{"formula": "chromium silicide Cr3Si", "sg": "Pm-3n, No. 223", "xc": "r2SCAN+D3", "remark": "in its own antiferromagnetic order", "magnetic moment [μB per atom]": 0.00}
{"formula": "rock salt MgO", "experiment": "zone-centre LO phonon = 718 cm⁻¹ (cubic, 298 K)", "xc": "PBE", "highest phonon at Γ with LO-TO splitting [cm⁻¹]": 678, "LO phonon at Γ [cm⁻¹]": 678}
{"formula": "NaSc(SeO3)2", "sg": "Pnma", "experiment": "volume = 14.24 Å³/atom (298 K, diffraction)", "xc": "r2SCAN+rVV10", "volume [Å³ per atom]": 14.0}
{"formula": "MgAl2O4 spinel", "experiment": "formation enthalpy = -2315 kJ/mol (cubic)", "xc": "LAK", "formation energy [eV per atom]": -3.23}
{"formula": "D022 TaAl3", "experiment": "formation enthalpy = -0.283 eV/atom (298 K)", "xc": "HSEsol", "formation energy [eV per atom]": -0.40}
{"formula": "3R-ZrCl2", "sg": "R3m, No. 160", "experiment": "volume = 21.33 Å³/atom (diffraction)", "xc": "revPBE", "remark": "it relaxed far from the starting structure", "volume [Å³ per atom]": 30.0}
{"formula": "monoclinic TaNi3", "experiment": "a = 4.532, b = 5.125, c = 8.632 Å (quoted cell, on the paper's own axes)", "xc": "HSEsol", "lattice constant a [Å]": 4.459, "lattice constant b [Å]": 5.004, "lattice constant c [Å]": 8.494, "cell angle β [degrees]": 100.95}
{"formula": "RbTiO(PO4)", "sg": "Pna21", "experiment": "volume = 13.91 Å³/atom (293 K, diffraction)", "xc": "optB88-vdW", "volume [Å³ per atom]": 14.1}
{"formula": "La2Zr2O7", "sg": "Fd-3m", "xc": "r2SCANh", "computed band gap [eV]": 5.45}
{"formula": "wurtzite ZnO", "sg": "P63mc, No. 186", "case": "with r2SCAN cell and atomic positions", "experiment": "band gap = 3.2 eV (bulk)", "xc": "mBJ", "computed band gap [eV]": 2.61}
{"formula": "hexagonal La2O3", "sg": "P-3m1, No. 164", "experiment": "bulk modulus = 102 GPa (powder, high-pressure X-ray diffraction)", "xc": "PBE+D3, Reuss's bound, as under hydrostatic pressure", "bulk modulus [GPa]": 113}
{"formula": "rock-salt NaBr", "sg": "Fm-3m", "experiment": "band gap = 7.5 eV (rock-salt, approximate)", "xc": "MS2", "computed band gap [eV]": 4.99}
{"formula": "zinc blende HgTe", "experiment": "zone-centre TO phonon = 116 cm⁻¹", "xc": "rev-vdW-DF2", "TO phonon at Γ [cm⁻¹]": 102}
{"formula": "palladium silicide Pd2Si", "sg": "P-62m, No. 189", "experiment": "Debye temperature = 337 K (calorimetric, low-temperature specific heat)", "xc": "r2SCAN", "longitudinal speed of sound [km/s]": 5.27, "transverse speed of sound [km/s]": 2.37, "Debye temperature [K]": 321}
{"formula": "C15 CaAl2", "sg": "Fd-3m, No. 227", "experiment": "a = 8.02 Å (C15 Laves)", "xc": "LAK", "lattice constant a [Å]": 7.964}
{"formula": "Pd2TiIn", "sg": "Fm-3m", "xc": "LDA", "formation energy [eV per atom]": -0.62}
{"formula": "Sr(NO3)2", "sg": "Pa-3, No. 205", "experiment": "volume = 13.23 Å³/atom (diffraction)", "xc": "r2SCAN+rVV10", "volume [Å³ per atom]": 12.7}
{"formula": "intermetallic LuNi", "sg": "Pnma, No. 62", "experiment": "formation enthalpy = -95 kJ/mol (give or take 0.023, by high-temperature direct synthesis calorimetry)", "xc": "HSE06", "formation energy [eV per atom]": -0.44}
{"formula": "C15 HfMo2", "experiment": "formation enthalpy = -19.2 kJ/mol (powder, high-temperature direct synthesis calorimetry)", "xc": "PBE", "formation energy [eV per atom]": -0.16}
{"formula": "tetragonal Na3SbS4", "xc": "r2SCAN+rVV10", "remark": "the highest polar mode's", "TO phonon at Γ [cm⁻¹]": 393}
{"formula": "niobium fluoride NbF5", "sg": "C2/m, No. 12", "experiment": "formation enthalpy = -1813.8 kJ/mol (298 K)", "xc": "PBEsol", "remark": "it relaxed far from the starting structure", "formation energy [eV per atom]": -3.11}
{"formula": "Sn2P2S6", "sg": "Pc", "case": "on the r2SCAN structure", "xc": "DD-RSH-CAM with spin-orbit coupling", "computed band gap [eV]": 3.07}
{"formula": "O'3-NaNiO2", "sg": "C2/m, No. 12", "xc": "r2SCAN", "formation energy [eV per atom]": -1.42}
{"formula": "iron bromide FeBr2", "sg": "P-3m1, No. 164", "experiment": "a = 3.74, c = 6.171 Å (hexagonal)", "xc": "r2SCAN0", "lattice constant a [Å]": 3.785, "lattice constant c [Å]": 6.516}